PET-OMat-S (machine-learned potential) run on Al4Cu2Ni3Ir in P3m1 finished: bulk modulus = 141 GPa
PET-OMat-S+D3(BJ) (machine-learned potential) run on ZrGeTe in P4/nmm, -1.2% uniaxial strain along [001] finished: lowest optical phonon at the zone centre (negative if imaginary) = 101.9 cm⁻¹
DFT (r2SCAN) run on CuMg3O4 in Pm-3m, on the lattice of Mg3CdO4 finished: net magnetic moment = 0.03 μB per atom
DFT (PBEsol) run on Rb3NbO8 in I-42m finished: volume = 16.6 Å³ per atom
DFT (PBE) run on Mn2ScSb2 in P-3m1 finished: net magnetic moment = 0.00 μB per atom
PET-MAD-S 1.6 (machine-learned potential) run on TiWCGe in R3m finished: shear modulus (Hill average) = 78.41 GPa, Young's modulus (Hill average) = 199.5 GPa, elastic constant C11 = 271.7 GPa, elastic constant C12 = 111.6 GPa, elastic constant C13 = 89.52 GPa, elastic constant C33 = 207.1 GPa
PET-OMat-S (machine-learned potential) run on AgTe3 in Im-3m finished: volume = 28.8 Å³ per atom [lab value: AgTe3 (R3m): volume = 28.44 Å³/atom (diffraction)]
DFT (PBE) run on FeHgBa2S4 in P4/mmm, -0.5% biaxial strain in the (110) plane (remark: doubtful: it includes the strain energy of another functional's geometry) finished: energy relative to the unstrained cell = 4.606 meV/atom